Calculated properties

[r²SCAN+rVV10] tetragonal BeGa₂GeP₄ in I4̄2m, #121, temperature: 300: lattice thermal conductivity along c at 300 K by the Boltzmann equation in r2SCAN = 47.38 W/(m K), rise in the lattice thermal conductivity in r2SCAN with dispersion forces at 300 K with one isotope of each element = 8.1 %
[DFT-r2SCAN] tetragonal LuVIr₂SbAs in P4̄m2, #115, temperature: 300: lattice thermal conductivity along c at 300 K by the Boltzmann equation in r2SCAN = 9.26 W/(m K)
[DFT-r2SCAN] cubic Si₁₉C₄ in P4̄3n, #218, temperature: 300: lattice thermal conductivity along c at 300 K by the Boltzmann equation in r2SCAN = 53.42 W/(m K)
[DFT-r2SCAN] Ca2MgS3 in P-3m1, temperature: 300, grain: 20: lattice thermal conductivity along c at 300 K by the Boltzmann equation in r2SCAN = 10.12 W/(m K)
[DFT-r2SCAN] AlBN2 in I-42d, temperature: 300, grain: 20: lattice thermal conductivity along c at 300 K by the Boltzmann equation in r2SCAN = 99.38 W/(m K)
[DFT-r2SCAN] rhombohedral AuScO₂ in R3̄m, #166, temperature: 300: lattice thermal conductivity along c at 300 K by the Boltzmann equation in r2SCAN = 22.04 W/(m K)
[r²SCAN+rVV10] trigonal Pb₃Te₂Se in P3̄m1, #164, temperature: 300: lattice thermal conductivity along c at 300 K by the Boltzmann equation in r2SCAN = 1.27 W/(m K)
[DFT-r2SCAN] rhombohedral perovskite LaAlO₃, temperature: 300: lattice thermal conductivity along c at 300 K by the Boltzmann equation in r2SCAN = 11.27 W/(m K) [expt.: thermal conductivity 9 W/(m K) (295 K)]
[r²SCAN+rVV10] rhombohedral AlS in R3̄m, #166, temperature: 300: lattice thermal conductivity along c at 300 K by the Boltzmann equation in r2SCAN = 2.99 W/(m K)
[DFT-r2SCAN] monoclinic Be₂SiO₄ in Pc, #7, temperature: 300, grain: 20: lattice thermal conductivity along c at 300 K by the Boltzmann equation in r2SCAN = 95.36 W/(m K)
[DFT-r2SCAN] Rb2Pd3Te4 in Fmmm, temperature: 300: lattice thermal conductivity along c at 300 K by the Boltzmann equation in r2SCAN = 0.24 W/(m K)
[DFT-r2SCAN] ZrW2N4 in Pbcn, temperature: 300: lattice thermal conductivity along c at 300 K by the Boltzmann equation in r2SCAN = 35.39 W/(m K)
[DFT-r2SCAN] MgNb6O16 in P1, temperature: 300: lattice thermal conductivity along c at 300 K by the Boltzmann equation in r2SCAN = 1.95 W/(m K)
[r²SCAN+rVV10] cubic BaGe₂Te₃Se₂ in Fd3̄m, #227, temperature: 300: lattice thermal conductivity along c at 300 K by the Boltzmann equation in r2SCAN = 0.38 W/(m K)
[DFT-r2SCAN] LiCuBeSiS4 in I-4, temperature: 300: lattice thermal conductivity along c at 300 K by the Boltzmann equation in r2SCAN = 7.83 W/(m K)
[DFT-r2SCAN] calcite-type ScBO₃ in R3̄c, #167, temperature: 300: lattice thermal conductivity along c at 300 K by the Boltzmann equation in r2SCAN = 17.15 W/(m K) [expt.: thermal conductivity 23 W/(m K) (along c, 300 K, absolute steady-state longitudinal heat flow)]
[r²SCAN+rVV10] orthorhombic TlTaS₃ in Pnma, #62, temperature: 300: lattice thermal conductivity along c at 300 K by the Boltzmann equation in r2SCAN = 0.55 W/(m K)
[r²SCAN+rVV10] Cu3Au3Ta2Te8 in R3m, temperature: 300: lattice thermal conductivity along c at 300 K by the Boltzmann equation in r2SCAN = 2.02 W/(m K)
[r²SCAN+rVV10] 1T-SnSe₂ in P3̄m1, #164, temperature: 300: lattice thermal conductivity along c at 300 K by the Boltzmann equation in r2SCAN = 1.53 W/(m K) [expt.: thermal conductivity 0.9 W/(m K) (single crystal, along c, 300 K, laser flash)]
[r²SCAN+rVV10] orthorhombic MgAl₂GeN₄ in Pmn2₁, #31, temperature: 300: lattice thermal conductivity along c at 300 K by the Boltzmann equation in r2SCAN = 92.95 W/(m K)
[DFT-r2SCAN] tetragonal ZnBeS₂ in P4̄m2, #115, temperature: 300: lattice thermal conductivity along c at 300 K by the Boltzmann equation in r2SCAN = 20.80 W/(m K)
[DFT-r2SCAN] rutile-type ZrO2 in P42/mnm, temperature: 300: lattice thermal conductivity along c at 300 K by the Boltzmann equation in r2SCAN = 23.38 W/(m K) [expt.: ZrO2 (phase not stated): thermal conductivity 2 W/(m K) (ceramic, stabilised)]
[DFT-r2SCAN] orthorhombic BaEr₂PtO₅ in Pnma, #62, temperature: 300: lattice thermal conductivity along c at 300 K by the Boltzmann equation in r2SCAN = 1.44 W/(m K)
[DFT-r2SCAN] orthorhombic Be₃SeS₂ in Cmc2₁, #36, temperature: 300: lattice thermal conductivity along c at 300 K by the Boltzmann equation in r2SCAN = 53.31 W/(m K)